Calculations on substitutional hafnium in hcp Ti (6.25% Hf doping) with DFT-PBEsol yield a density of states within about 0.4 eV of the Fermi level of 1.203 states/eV per atom.
Calculations on the (11-20) surface plane of TiBi2AlO6 (space group R-3) (thickness t = 8.3 Å) with DFT-r2SCAN yield a work function of 4.18 eV.
With LDA (VWN), we obtain for a hafnium-for-zirconium substitution in ZrWC2 (space group P-6m2) (25% Hf doping) a density of states within about 0.4 eV of the Fermi level of 0.577 states/eV per atom.
Calculations on the (0001) surface plane of 4H-Ag (space group P6_3/mmc) (thickness t = 16.4 Å) with DFT (LDA) yield a density of states within about 0.2 eV of the Fermi level of 0.291 states/eV per atom.
With DFT-PBE, we obtain for a neutral missing gallium atom in AgGa2 (space group P4/mmm) (Ga-rich case, periodic cell with 24 atoms) a formation energy of 0.60 eV.
With DFT-PBE, we obtain for the (0001) surface of ilmenite CdSnO3 (space group R-3) (10.0 Å film) an electron affinity of 4.65 eV.
Calculations on ScInO3 (space group R-3) with RPBE (remark: doubtful: it includes the strain energy of another functional's geometry) yield a formation energy of -2.32 eV/atom.
Calculations on AlB2-type LuB2 with DFT-r2SCAN yield a formation energy of -0.76 eV/atom.
Calculations on neutral interstitial tellurium in Cd6S3Se2Te (space group Cm) (36 atoms per supercell, pure elements as reference) with PBE+D3 (remark: doubtful: it includes the strain energy of another functional's geometry) yield a formation energy of 2.19 eV.
With DFT-PBE, we obtain for a (001) thin film of CoPtNi (film thickness ca. 13 Å, {0001} surface in the underlying hexagonal setting) a work function of 5.01 eV.
Calculations on Ti2HfCN2 (space group I4/mmm) with PET-OMAD-S (machine-learned potential) yield an elastic constant C44 of 135.3 GPa.
With SevenNet-l3i5+D3(BJ) (machine-learned potential), we obtain for a sheet of Bi2SSeTe (space group R3m) (2 layers) a cleavage energy of 0.42 J/m2.
Calculations on Ir3Pt (space group P6_3/mmc) with DFT-PBEsol yield a lattice constant a of 5.438 Å, a lattice constant c of 4.482 Å, a density of 22.32 g/cm³, a mean distance to the nearest neighbour of 2.710 Å and a shortest distance between two atoms of 2.706 Å.
Calculations on a germanium-for-indium substitution in InSn (space group Pm-3m) (1 of 16 replaced) with DFT (LDA) (remark: doubtful) yield a density of states within about 0.4 eV of the Fermi level of 0.428 states/eV per atom.
Calculations on a 2D form of ordered HfSe1.5S0.5 with DFT-HSE06 yield a calculated band gap of 1.21 eV.
Calculations on Fe (space group Im-3m) with DFT (LDA) yield a density of states within about 0.2 eV of the Fermi level of 1.044 states/eV per atom, a mean Fermi velocity of 4.200 10⁵ m/s and a largest spin moment on one atom of 1.926 μB. In experiments on Fe (Im-3m), the ordered moment is 2.2 μB (for Fe, neutron scattering).